First-principles data

GeSi₂N₄ (#160), at 2.5 gigapascals by LDA → relative volume change -0.835 %
anatase (TiO₂) by GGA-PBE → volume 11.7 Å3/atom; vs measured: volume 11.36 Å³/atom (diffraction)
Fe₆PtNi (#123), +2% biaxial strain parallel to (001) by WC → electronic DOS in a window of about ±0.2 eV centered on the Fermi energy 1.020 states/eV per atom, spin polarisation near the Fermi level -58.71 %, maximum local spin moment 2.709 μB
InAlPSb (#25) by RPBE → volume 28.9 Å3/atom
InGa₃Al₂N₆ (#8) by LDA (remark: doubtful: it includes the strain energy of another functional's geometry) → E_f -0.98 eV/atom
La₂HgPbSi₂ (#44), uniaxial [100] strain of +1.5%, laterally clamped by GGA-PBEsol → mean nearest-neighbor separation 2.798 Å, shortest center-to-vertex distance in the Si coordination polyhedron 2.483 Å, maximum distance from Si to its first-shell neighbors 2.647 Å
BaMnPAs (#139) by MACE-MPA-0 (machine-learned potential) → volume 21.8 Å3/atom
YScN₂ (#12) by GGA-PBEsol (remark: without LO-TO splitting) → maximum zone-center phonon frequency (no LO-TO splitting) 608 cm^-1
Ta4Nb4As3P5 (Pm), +1.6% uniaxial strain along [100] by PET-MAD-S 1.6 (machine-learned potential) → volume 16.6 Å3/atom
Nb₄Se₃ (#166) by rev-vdW-DF2 → volume 18.4 Å3/atom
Fe4Co8ZnGe3 (R-3m) by GGA-PBE → a-axis lattice constant 4.050 Å, c-axis length 39.66 Å
PbMgSe₂ (#8) by LDA → volume 24.7 Å3/atom
HfSnSSe3, sheet, -1.5% biaxial strain in its plane by HSE (remark: doubtful: the run may have ended in a false, metastable or unconverged electronic or spin state) → theoretical band-gap energy 0.00 eV
MgCd₃Zn₂S₆ (#156), uniaxial [1-100] strain of +1.5% by GGA-PBE → E_strain 0.915 meV per atom, σ_uniaxial (tensile > 0) 0.896 GPa
NaLi₂H₃ (#164), uniaxial [11-20] strain of -2% by GGA-PBE → theoretical band-gap energy 3.67 eV
FeCl2, sheet, on the lattice of FeBr2 by MS2 → electronic DOS in a window of about ±0.2 eV centered on the Fermi energy 1.038 states/eV per atom, spin polarisation near the Fermi level -100 %, maximum local spin moment 3.517 μB
Sb₁₀Te₃ (#166) by r2SCAN+rVV10 (remark: doubtful: it includes the strain energy of another functional's geometry) → E_f -0.04 eV/atom
CeLaCo2Si2 (P4mm), +1% biaxial strain in the (001) plane by GGA-PBEsol → maximum local spin moment 0.475 μB, E_strain 1.567 meV per atom, direction-averaged in-plane stress σ_ip (positive for tension) 1.337 GPa
α-Ti₂O₃ by vdW-DF-C09 (remark: doubtful: it includes the strain energy of another functional's geometry) → E_f -3.33 eV/atom; vs measured: formation enthalpy -1520.9 kJ/mol (β, 298 K)
SiO₂ (#227), at 3 gigapascals by GGA-PBE → volume 17.0 Å3/atom; vs measured: SiO2 (Fd-3m) at ambient pressure: volume 15.04 Å³/atom (diffraction)
ordered Sn₀.₁₂₅Si₀.₃₇₅Ge₀.₅ (#215), -0.75% biaxial strain parallel to (111) by GGA-PBEsol → theoretical band-gap energy 0.18 eV
Zn2SnGeO6 (R3), -1.5% biaxial strain in the (0001) plane by HSE06@PBE → theoretical band-gap energy 2.98 eV
AlAg (#12), -0.5% biaxial strain parallel to (100) by GGA-PBEsol → electronic DOS in a window of about ±0.2 eV centered on the Fermi energy 0.368 states/eV per atom, mean Fermi velocity ⟨v_F⟩ 9.311 10⁵ m/s
W2S3Se (P-6m2), P-6m2 order with 15% unlike pairs by MACE-MPA-0+D3(BJ) (machine-learned potential) → E_f -0.85 eV/atom
RuPdNiSi₆ (#156) by LDA → E_f -0.38 eV/atom
CsPbCl₃ (#160), -1% biaxial strain parallel to (0001) by HSE06@PBE → theoretical E_g^dir 2.524 eV
MnNbI₆ (#162) by rev-vdW-DF2 → volume 35.0 Å3/atom
Mg5ZnO6 (C2/m), -3% biaxial strain in the (001) plane, other dimensions held by PBEsol+D3 → theoretical band-gap energy 4.10 eV
TiWNi₂Si₄ (#10) by PET-OMat-S (machine-learned potential) → lowest optical phonon frequency at Γ (imaginary shown as negative) 85.28 cm^-1
ZrSSe, 2D form by WC → ionization energy 5.87 eV
RuRh (#10), +1.5% biaxial strain parallel to (010) by GGA-PBE → a-axis lattice constant 6.495 Å, unit-cell edge length b 2.698 Å, c-axis length 6.509 Å, mass per unit volume 11.92 g cm⁻³, mean nearest-neighbor separation 2.657 Å, shortest center-to-vertex distance in the Rh coordination polyhedron 2.674 Å
ordered Ti₀.₅Zr₀.₅N (#123) by GGA-PBEsol → mass per unit volume 6.489 g cm⁻³, mean nearest-neighbor separation 2.201 Å, a-axis lattice constant 3.116 Å, c-axis length 4.403 Å, average of the 6 shortest interatomic distances from the Ti site 2.203 Å